According to PBEsol+DMFT, Cd2LaRh in Cmcm (on the lattice of Mg2LaRh) has a largest lasting moment of a d shell in the paramagnet of 0.034 μB, a largest instantaneous moment of a d shell of 1.078 μB and a mass enhancement of the quasiparticles of 1.037.
According to r²SCAN+D3(BJ), Cl in Cmce (+2.25% uniaxial strain along [100], other dimensions held) has a calculated smallest direct gap of 2.717 eV.
At the r²SCAN level, cubic Fe13Ge3 in Pm-3m (under uniaxial strain of +3% in the [111] direction) shows a density of states within about 0.4 eV of the Fermi level of 0.658 states/eV per atom, a spin polarisation near the Fermi level of -42.86 % and a largest spin moment on one atom of 2.780 μB.
According to r²SCAN+rVV10, rhombohedral Y2CoWO6 in R-3 (non-spin-polarized) has a volume of 11.0 Å³/atom.
In experiments on WS2 (single-layer 2H, P63/mmc), the hole mass is 0.45 m_e (monolayer, doped, 85 K, ARPES). According to GFN1-xTB (tight binding), hexagonal WS2 in P-6m2 (remark: doubtful: it relaxed to a cell whose proportions differ from the given one's by over 8%) has a hole mass (harmonic mean over directions) of 0.887 m_e.
According to GGA-PBEsol, TiPt8 in I4/mmm has a density of states within about 0.2 eV of the Fermi level of 0.909 states/eV per atom.
At the PBEsol+DMFT level, FeCo5Li2 in I4/mmm (on the lattice of FeCo5Zn2) shows a calculated band gap of 0.00 eV.
At the PBEsol+DMFT level, AgRh7 in R-3m shows a largest lasting moment of a d shell in the paramagnet of 0.168 μB, a largest instantaneous moment of a d shell of 1.327 μB and a mass enhancement of the quasiparticles of 1.239.
According to GGA-PBEsol, orthorhombic La2NiZn3 in Pmm2 has an energy of formation of -0.32 eV/atom.
According to v2-sregTM, monoclinic In3GaSe3S in Cm (+2% biaxial strain in (100), no Poisson relaxation) has a calculated band gap of 0.67 eV.
According to r²SCAN, orthorhombic Nb2Fe3Pt3 in Pmmm has a net moment of 0.50 μB/atom.
At the HSE level, tetragonal AgAl3Bi2Se2 in P-4m2 shows a volume of 28.4 Å³/atom.
In the lab, Mn3Sn (P63/mmc) at ambient pressure shows an ordered moment of 3 μB (for Mn, by neutron diffraction). According to GGA-PBEsol, hexagonal Mn3Sn in P6_3/mmc (at a pressure of 6 GPa) has a density of states within about 0.2 eV of the Fermi level of 1.156 states/eV per atom, a spin polarisation near the Fermi level of 34.36 %, a largest spin moment on one atom of 1.596 μB, a magnetocrystalline anisotropy (positive for an easy axis) of -0.101 meV/atom, a magnetocrystalline anisotropy per volume (positive for an easy axis) of -1.264 MJ/m³ and an orbital moment of the most magnetic element of 0.018 μB.
At the HSE level, RhSnS in P21/c shows a calculated smallest direct gap of 0.911 eV and a median energy of the optical transitions of 2.846 eV.
According to evGW0@r²SCAN, monoclinic NaGaCl3Br in Cm has a calculated smallest direct gap of 7.458 eV.
According to HSE, trigonal Be3Zn3S4Te2 in P3m1 (+1.5% (0001) biaxial strain) has a calculated smallest direct gap of 2.345 eV, an energy relative to the unstrained cell of 4.188 meV/atom and a mean in-plane stress, positive in tension of 2.261 GPa.
According to LDA, monoclinic C2H3N in P2_1/c (at a pressure of 1.5 GPa) has a calculated smallest direct gap of 6.367 eV.
At the r²SCAN level, Si3Ge5O16 in P1 shows a calculated band gap of 4.58 eV.
According to GFN1-xTB (tight binding), cubic AuRh7 in Fm-3m (remark: without LO-TO splitting) has a top optical phonon of 209 cm-1.
At the r²SCAN+rVV10 level, tetragonal Li3MgW2Pd18 in I4mm (remark: doubtful: it includes the strain energy of another functional's geometry) shows an energy of formation of -0.21 eV/atom.
According to vdW-DF3-opt2, orthorhombic Au6ZnGa in Fmmm has a density of states within about 0.4 eV of the Fermi level of 0.284 states/eV per atom.
According to HSE, ScCr2Ge2 in I4/mmm (-1.5% biaxial strain in the (001) plane, other dimensions held) has a calculated band gap of 0.00 eV.
According to PBEsol+DMFT, orthorhombic RhCo3Ni2 in Amm2 has a largest lasting moment of a d shell in the paramagnet of 1.143 μB, a largest instantaneous moment of a d shell of 1.724 μB and a mass enhancement of the quasiparticles of 2.467.
At the r²SCAN level, orthorhombic Cd4MgS4Te in Imm2 shows a bulk modulus of 56 GPa.
According to MACE-MPA-0 (machine-learned potential), SrSnOSe2 in P212121 has an energy of formation of -1.45 eV/atom.
According to HSE03, hexagonal Mn3ZnGe2 in P6/mmm (keeping the Mn3SnGe2 lattice) has a density of states within about 0.2 eV of the Fermi level of 0.412 states/eV per atom, a spin polarisation near the Fermi level of -57.78 % and a largest spin moment on one atom of 3.529 μB.
According to GGA-PBEsol, orthorhombic Co2PtNi in Pmmm has a net moment of 1.13 μB/atom.
At the PBEsol+DMFT level, cubic Y2PdAg in Fm-3m shows a largest lasting moment of a d shell in the paramagnet of 0.013 μB, a largest instantaneous moment of a d shell of 0.742 μB and a mass enhancement of the quasiparticles of 1.004.
At the HSE level, cubic TiO in F-43m shows a net moment of 0.08 μB/atom.
At the rMGGAC level, orthorhombic Au3InSn3Bi in Pmmm shows a calculated band gap of 0.00 eV.
At the GGA-PBEsol level, Li2SrSe2 in P-3m1 shows a static permittivity of 9.4.
At the PBEsol+DMFT level, tetragonal LaFe4Al8 in I4/mmm (at a pressure of 5 GPa) shows a calculated band gap of 0.00 eV.